DFT results

formula	symmetry	theory	ΔH<sub>f</sub> [eV per atom]	measured
β-iron monoboride	-	r2SCAN	-0.25	formation enthalpy -73 kJ/mol, or -0.3783 eV/atom (quoted from thermochemical reference data)
stannite copper cadmium tin selenide	I-42m	r2SCAN	-0.45	-
ordered GeTe<sub>0.75</sub>S<sub>0.25</sub>	P2/c	r²SCAN+rVV10	-0.05	-
NaMnGe	P4/nmm	r2SCAN	-0.19	-
Y<sub>16</sub>Hf<sub>15</sub>TiO<sub>56</sub>	R-3m	r2SCAN	-3.82	-
perovskite neodymium scandium oxide	-	r²SCAN+rVV10	-3.85	-
SrZrP<sub>2</sub>	R-3m	r²SCAN+rVV10	-1.44	-
Mn<sub>4</sub>N<sub>3</sub>	I4/mmm	r2SCAN	-0.56	-